DFT results

At the PW91 level, TiSiO4 [F-43m] (+1.2% shear strain between [110] and [001]) (remark: doubtful) shows a direction-averaged hole mass mh (harmonic mean) of 1.565 m₀.

At the PBE level, Ga2InN3 [Imm2] shows a calculated density of 6.259 g/cc, a mean nearest-neighbour distance of 2.001 Å, an a-axis length of 3.321 Å, a length of lattice vector b of 10.01 Å, a c-axis length of 4.730 Å and an average Ga-site bond length (3 nearest neighbors) of 1.979 Å.

According to PBEsol, Sr2NaSiI [P4mm] ([001] axis strained uniaxially by +2%) has a lowest ω_opt(Γ) (< 0 if imaginary) of 43.41 cm^-1.

According to HSE06@PBE, Zn6Hg2S7Se [P3m1] (under biaxial strain of -2% in the (11-20) plane) has a theoretical bandgap energy of 1.74 eV.

At the PBE+D3(BJ) level, SbTe [Fm-3m] (initially R-3m) shows a relative energy vs. the P-3m1 polymorph of 105.3 meV/atom.

At the MACE-MPA-0 (machine-learned potential) level, VFe2Al [Fm-3m] shows a bulk modulus K of 221 GPa.

According to PBE, an isolated sheet of CrWO6 (in-plane εxx = εyy = +1%) (remark: doubtful) has an ionization potential (IP) of 9.02 eV.

According to PBE, NbTa2C3 [Immm] (shear strain of +3.6% between the [100] and [010] directions) has an average DOS within approximately ±0.2 eV of the Fermi level of 0.322 states/eV per atom, a ΔE vs. the undeformed cell of 7.684 meV/atom and a stress in shear of 6.182 GPa.

At the GFN1-xTB (tight binding) level, LiC12 [P6/mmm] ([1-100] axis strained uniaxially by +2.4%) shows an average DOS within approximately ±0.4 eV of the Fermi level of 0.114 states/eV per atom, a ΔE vs. the undeformed cell of 13.86 meV/atom and a tension-positive uniaxial stress of 21.37 GPa.

According to PBEsol, Mg2SbI [P-6m2] (pressurized to 0.5 GPa) has a DOS at the Fermi level of 0.124 states/eV per atom.

At the PBEsol level, CdMgTe2 [R3m] shows an electron effective mass m* of 0.11 m₀.

At the RPBE level, V4CN3 [Pm-3m] shows a heat of formation of -0.74 eV atom⁻¹.

According to PBEsol, MgSnGe2N4 [Cm] (remark: doubtful) has a heat of formation of -0.21 eV atom⁻¹.

According to PBE, an isolated sheet of PtSe2 (ΔL/L0 = +2.4% along the in-plane direction orthogonal to a shortest lattice vector, other dimensions clamped) has a direction-averaged hole mass mh (harmonic mean) of 0.696 m₀, a ΔE vs. the undeformed cell of 4.797 meV/atom and a uniaxial membrane stress (negative in compression) of 1.679 N/m.

At the AM05 level, ZnSiPBi [R3m] (remark: doubtful: the k-mesh, or the interpolation on it, may be too coarse) shows a DOS at the Fermi level of 0.655 states/eV per atom and a ⟨vF⟩ of 5.735 10⁵ m/s.

At the PBE level, Ti2BiLiO6 [Pmm2] shows a lowest ω_opt(Γ) (< 0 if imaginary) of 63.60 cm^-1.

According to PBE, macedonite (TiPbO3) (+2% biaxial (110) strain at constant perpendicular cell length) (remark: doubtful: it relaxed to a cell whose proportions differ from the given one's by over 8%) has a theoretical direct band gap of 2.811 eV.

At the PBE level, NbCu [Pm-3m] (remark: doubtful: it includes the strain energy of another functional's geometry) shows a heat of formation of 0.19 eV atom⁻¹.

At the PET-MAD-S 1.6 (machine-learned potential) level, Al4Sr [I4/mmm] shows a V/N of 22.2 A^3/atom.

At the PBE level, Cd2Mg2SSeTe2 [Pmm2] shows a V/N of 30.4 A^3/atom.

According to PBEsol, hcp Ti (under biaxial strain of +1.6% in the (0001) plane) has a V/N of 16.9 A^3/atom. Experimentally, unstrained Ti (P63/mmc) has a volume of 17.66 Å³/atom (diffraction).

At the PBE level, K2TaCl6 [Fm-3m] shows a theoretical bandgap energy of 0.00 eV.

According to PBE+D2, AlCo2Ti [P4/mmm] has a net spin moment of 0.21 μB per atom. Measurements on AlCo2Ti (Heusler) find a saturation moment per atom of 0.185 μB.

According to rev-vdW-DF2, CdTe [Fm-3m] (keeping the SnTe lattice) has a bulk modulus K of 20 GPa. When CdTe (6-coordinate, Fm-3m) is measured, the bulk modulus is 68.7 GPa (high-pressure phase).